SnSi5Ge6 (space group Pm, #6), silicon-site aluminum (Al_Si) (site 4 of 5), 1 in every 10 substituted by r²SCAN -> calculated max. energy gap near EF 0.482 eV, calculated HOMO-LUMO energy gap ΔEHL 0.000 eV
WS2 (tungsten disulfide), tungsten-site molybdenum (Mo_W) in a sheet, 1 in every 12 substituted by r²SCAN -> calculated max. energy gap near EF 1.868 eV, calculated HOMO-LUMO energy gap ΔEHL 1.868 eV
ordered In0.5Al0.5P0.5As0.5 (space group R3m, #160), at a (0001) biaxial strain of -1.5%, indices referred to the ordered structure's axes by DFT-LDA -> calculated max. energy gap near EF 0.632 eV, calculated HOMO-LUMO energy gap ΔEHL 0.632 eV
WO3 (space group P-421m), neutral O interstitial, 32-atom cell by HSE06@PBE (remark: doubtful) -> calculated max. energy gap near EF 2.397 eV [expt.: undoped WO3 (monoclinic, P21/c): band gap = 2.8 eV]
MgSiN2 (space group P3m1), neutral Si-on-Mg antisite, 36-atom cell by SCAN -> calculated max. energy gap near EF 2.016 eV, calculated HOMO-LUMO energy gap ΔEHL 0.000 eV [expt.: undoped MgSiN2 (Pna21): band gap = 5.6 eV (X-ray emission and absorption)]
ordered Hf0.5Zr0.5SiO4 (space group I-4m2, #119), neutral zirconium-on-hafnium antisite defect (Zr_Hf), 48-atom host supercell by HSE06@PBE -> calculated max. energy gap near EF 6.957 eV, calculated HOMO-LUMO energy gap ΔEHL 6.957 eV
ordered MoS1.5Se0.5 (space group P-3m1, #164) by GFN1-xTB (tight binding) (remark: doubtful: it relaxed to a cell whose proportions differ from the given one's by over 8%) -> calculated max. energy gap near EF 0.223 eV, calculated HOMO-LUMO energy gap ΔEHL 0.223 eV [expt.: MoS1.5Se0.5 (alloy, P63/mmc): optical gap = 1.79 eV (1 layer, photoluminescence)]
rock salt lead selenide (space group Fm-3m, #225), selenium-site sulfur (S_Se), 1 in every 16 substituted by PBE0@PBE -> calculated max. energy gap near EF 1.123 eV, calculated HOMO-LUMO energy gap ΔEHL 1.123 eV [expt.: undoped PbSe (halite, Fm-3m): band gap = 0.27 eV]
ordered Ga0.2Al0.8As (space group Imm2, #44), neutral gallium self-interstitial (Ga_i), 30-atom host supercell by DFT-LDA -> calculated max. energy gap near EF 1.028 eV, calculated HOMO-LUMO energy gap ΔEHL 0.000 eV
Hf3Ge3N8 (space group Imm2, #44), nitrogen-site carbon (C_N) (next to 2 Ge and 2 Hf), 1 in every 16 substituted by GGA-PBE -> calculated max. energy gap near EF 0.254 eV, calculated HOMO-LUMO energy gap ΔEHL 0.254 eV
Cs2TiF6 (space group P-3m1), O substituting for F, 8.33% O by PBEsol+U -> calculated max. energy gap near EF 3.314 eV, calculated HOMO-LUMO energy gap ΔEHL 0.595 eV
SiS2 (silicon disulfide), 2D form by GGA-PBE -> calculated max. energy gap near EF 3.442 eV, calculated HOMO-LUMO energy gap ΔEHL 3.442 eV
HfSn3S8 (space group Cm, #8) by PBEsol0 -> calculated max. energy gap near EF 1.772 eV, calculated HOMO-LUMO energy gap ΔEHL 1.772 eV
3C-silicon carbide, carbon-site phosphorus (P_C), 6.25% P-doped by GGA-PBE -> calculated max. energy gap near EF 0.843 eV, calculated HOMO-LUMO energy gap ΔEHL 0.000 eV [expt.: undoped SiC (3C, F-43m): band gap = 2.2 eV (bulk)]
HfSnSi2O8 (space group I-4m2, #119), neutral vacancy on the oxygen sublattice (V_O) (2-fold site), 36-atom host supercell by GGA-PBEsol -> calculated max. energy gap near EF 1.101 eV, calculated HOMO-LUMO energy gap ΔEHL 1.081 eV
natisite-type lithium titanium silicate, neutral vacancy on the silicon sublattice (V_Si), 36-atom host supercell by BLYP -> calculated max. energy gap near EF 2.186 eV, calculated HOMO-LUMO energy gap ΔEHL 1.108 eV
diaspore (HAlO2), aluminum-site magnesium (Mg_Al), 12.5% Mg-doped by HSE -> calculated max. energy gap near EF 7.186 eV, calculated HOMO-LUMO energy gap ΔEHL 0.000 eV, total magnetic moment per cell 1 μ_B, highest spin magnetic moment among all atomic sites 0.221 μ_B
SiC7 (space group P-42m, #111), neutral vacancy on the carbon sublattice (V_C) (site 2 of 3), 32-atom supercell at -1% (001) epitaxial strain by PBE0@PBE (remark: doubtful) -> calculated max. energy gap near EF 2.316 eV
ordered CdSe0.25Te0.75 (space group P3m1, #156), tellurium-site sulfur (S_Te) (site 1 of 3), 1 in every 12 substituted by GGA-PBE -> calculated max. energy gap near EF 0.280 eV, calculated HOMO-LUMO energy gap ΔEHL 0.280 eV
Ga3Al2N5 (space group Cm), neutral Al-on-Ga antisite (site 3 of 3), 30-atom cell by rev-vdW-DF2 -> calculated max. energy gap near EF 2.692 eV, calculated HOMO-LUMO energy gap ΔEHL 2.692 eV [expt.: Al0.4Ga0.6N (alloy, wurtzite, P63mc): band gap = 4.22 eV (film, 295 K, optical transmission)]
fluorite calcium fluoride by DFT-LDA -> calculated max. energy gap near EF 6.936 eV, calculated HOMO-LUMO energy gap ΔEHL 6.936 eV [expt.: band gap = 12.2 eV]
ordered In0.875Al0.125N (space group Cm, #8) by r²SCAN -> calculated max. energy gap near EF 0.450 eV, calculated HOMO-LUMO energy gap ΔEHL 0.450 eV
ordered Ge0.1Si0.9 (space group I-4, #82), silicon-site antimony (Sb_Si) (site 1 of 3), 1 in every 27 substituted by GGA-PBEsol -> calculated max. energy gap near EF 0.407 eV, calculated HOMO-LUMO energy gap ΔEHL 0.000 eV
ordered In0.5Al0.5As (space group P1, #1) by HSE -> calculated max. energy gap near EF 1.440 eV, calculated HOMO-LUMO energy gap ΔEHL 1.440 eV